Zr5Si3 (space group Fmmm), Ge substituting for Si (9-fold site), 1 in 12; LDA (remark: doubtful: it includes the strain energy of another functional's geometry); ΔE_sub: 0.2 eV
CrCo3, (0001) film, about 8 Å thick; PBEsol+DMFT; largest long-lived d-shell local moment in the paramagnetic state: 1.301 μ_B; largest instantaneous d-shell magnetic moment: 2.573 μ_B; ratio of the quasiparticle effective mass to the band mass: 1.887
TiMn2S6 (space group C2/m), ultrathin sheet, N = 2 layers; r²SCAN; net spin moment: 0.7 μ_B/atom
HfTiN2 (space group C2/m), (100) slab, 4.6 Å slab; LDA (remark: doubtful: it includes the strain energy of another functional's geometry); E_surf: 3.5 J m⁻²
L12 MnPt3 (space group Pm-3m); HSEsol; density of states within about 0.4 eV of the Fermi energy: 0.504 states/eV per atom; spin polarisation in the vicinity of the Fermi level: 8.06 %; largest local spin magnetic moment μ_spin: 4.286 μ_B; vs measured: ordered moment 3.6 μB (for Mn, 77 K, neutron diffraction with magnetization)
V6RhCo (space group Pm-3), nickel at the cobalt position (Ni_Co), site fraction 1/4; PBEsol; density of states within about 0.4 eV of the Fermi energy: 1.020 states/eV per atom
Ba5SSe4 (space group Immm); r²SCAN; harmonic mean of the directional hole effective masses: 0.554 m₀
VPt3 (space group Pmmn); PET-OMAD-S (machine-learned potential); mean atomic volume: 14 Å3/atom; vs measured: VPt3 (Pm-3m): volume 14.49 Å³/atom (diffraction)